According to PET-OMAD-S (machine-learned potential), a (100)-oriented surface of TaGa2Al (I4/mmm, No. 139) (7.6 Å thick film) has a surface energy γ of 1.67 J/m^2.
At the SevenNet-l3i5 (machine-learned potential) level, V2PtSi2 (P4/mbm) shows a formation energy of -0.48 eV/atom.
At the r2SCAN+rVV10 level, Se_i[0] in Pt4SSe5Te2 (P1, No. 1) (supercell of 24 atoms) shows a DOS near E_F (about ±0.4 eV) of 0.265 states/eV per atom.
At the DFT (PBEsol) level, Ir4Bi3AsS4 (R3, No. 146) shows an atomic volume of 18.5 Å3/atom.
At the DFT (PBEsol) level, Re substituting for Mo in Nb7Mo (I4/mmm) (1 in 4) shows a substitution energy E_sub of -0.58 eV.
According to r2SCAN meta-GGA, Vac_Pd[0] (6-fold site) in Sr3Pd8Au (C2/m, No. 12) (36-atom cell, chemical potentials of the pure elements) has a formation enthalpy of 0.82 eV.
At the DFT (PBEsol) level, Co3Cu2Al2 (R3m) shows a net magnetization of 0.60 μB per atom.
At the HSEsol level, a (110) slab of TiAuZn2 (roughly 9 Å in thickness, outermost Zn sites occupied by Ag) shows a net magnetization of 0.13 μB per atom.
At the SevenNet-0 (machine-learned potential) level, HfTiCrSi2 (Cmmm) (remark: doubtful: it relaxed to a cell whose proportions differ from the given one's by over 8%) shows a formation energy of -0.69 eV/atom.
According to PET-MAD-S 1.6 (machine-learned potential), a (100)-oriented surface of SrMgPt2Sn (I-4m2, No. 119) (6.5 Å thick film) has a surface energy γ of 1.06 J/m^2.
In experiments on undoped ZnS (4H, P63mc), the band gap is 3.85 eV. At the r2SCAN+D3(BJ)-ATM level, Sn_S (site 1 of 2) in 4H-zinc sulfide (P63mc, No. 186) (1 out of 16) (remark: doubtful: the moment doesn't fit the electron count, so bands are partly filled on this k-mesh) shows a computed largest energy gap near the Fermi level of 0.387 eV and a computed E_LUMO − E_HOMO of 0.000 eV.
According to DFT (PBEsol), Va_N[0] (site 3 of 5) in Zr5V2C2N5 (P1, No. 1) (supercell of 28 atoms) (remark: doubtful: the cells may differ in a second way, such as a distortion that only some of them made, so their differences needn't come from the stated change) has a DOS near E_F (about ±0.4 eV) of 0.382 states/eV per atom.
At the r2SCAN+D3(BJ)-ATM level, Pd_Cu in Cu2B2S3Se (C2, No. 5) (1 out of 8) shows a substitution energy E_sub of 0.94 eV.
According to r2SCAN meta-GGA, a neutral O vacancy (4-fold site) in NaO2Br (P21/c) (32-atom cell, from the pure elements) has a formation enthalpy of 0.11 eV.
According to DFT (PBEsol), the (010) surface of BiAsS3 (Pnma) (5.7 Å film) has a surface energy γ of 0.44 J/m^2.
According to HSE06 hybrid DFT, Pd8Si2S (C2/m, No. 12) (remark: doubtful: it includes the strain energy of another functional's geometry) has a formation energy of -0.62 eV/atom.
According to TASK, HfPtAl (P-62c) has a DOS near E_F (about ±0.4 eV) of 0.316 states/eV per atom.
At the DFT-LDA level, Vac_Te[0] in Rb2NaLiTe2 (P-4m2, No. 115) (24-atom cell, chemical potentials of the pure elements) (remark: doubtful: it includes the strain energy of another functional's geometry) shows a formation enthalpy of 3.69 eV.
According to DFT (PBEsol), the (11-20) surface of NaCu4S4 (P-3m1) (7.5 Å film) has a work function Φ of 4.85 eV.
At the r2SCAN meta-GGA level, W substituting for Hf (site 2 of 4) in Hf7TiC8 (R-3m) (1 in 21) shows a DOS near E_F (about ±0.4 eV) of 0.159 states/eV per atom.
According to HSE06 hybrid DFT, the (001) surface of TiMnO4 (P2/c) (4.9 Å film) (remark: not the ground state) has a computed bandgap energy of 2.33 eV.
According to DFT (PBEsol), a (10-11)-oriented surface of Rh3Sn4 (R-3m, No. 166) (10.5 Å thick film) has a DOS near E_F (about ±0.2 eV) of 0.557 states/eV per atom.
At the DFT (PBEsol) level, a (110) slab of Ca5PdAu4 (roughly 8 Å in thickness, outermost Au sites occupied by Cu) shows a mean nearest-neighbour distance of 2.943 Å, a vertical height h between the lowest and highest atoms of 4.999 Å and a nearest-neighbor distance between a substituted site and the rest of the film of 2.843 Å.
At the MACE-MPA-0 (machine-learned potential) level, Vac_N[0] (3-fold site) in NaHCN2 (Pbcm, No. 57) (40-atom cell, chemical potentials of the pure elements) shows a formation enthalpy of 1.93 eV.
According to DFT-LDA, a (100)-oriented surface of Cd2Hg2ZnS5 (I-4m2, No. 119) (6.1 Å thick film) has an electron affinity χ of 4.11 eV.
According to WC, YNiZn11 (P-1, No. 2) has a DOS near E_F (about ±0.4 eV) of 0.362 states/eV per atom.
According to rev-vdW-DF2, the (001) surface of Al12Si (Im-3) (11.4 Å film) (remark: doubtful: it includes the strain energy of another functional's geometry) has a surface energy γ of 1.00 J/m^2.
Experiment gives bulk TiIrGe (Pnma) a band gap of 0 eV (a metal, no gap). According to optB88-vdW, a (11-20)-oriented surface of TiIrGe (P-6m2, No. 187) (4.2 Å thick film) has a computed bandgap energy of 0.00 eV.
At the r2SCAN+D3(BJ)+SOC level, the (100) surface of LaRhGa (P4/nmm) (4.3 Å film) shows a surface energy γ of 1.26 J/m^2.
According to HSE06+D3(BJ), an atomically thin sheet of ordered W0.6Mo0.4S2 (Cm, No. 8) (2 layers thick) has a computed direct band gap of 2.155 eV.
At the HSE06 hybrid DFT level, a (001)-oriented surface of BaMgS2 (Pmmn, No. 59) (9.4 Å thick film) shows an electron affinity χ of 1.76 eV.
According to r2SCAN meta-GGA, C_B (3-fold site) in Nb3B4 (C2/m, No. 12) (1 out of 20) has a DOS near E_F (about ±0.4 eV) of 0.302 states/eV per atom.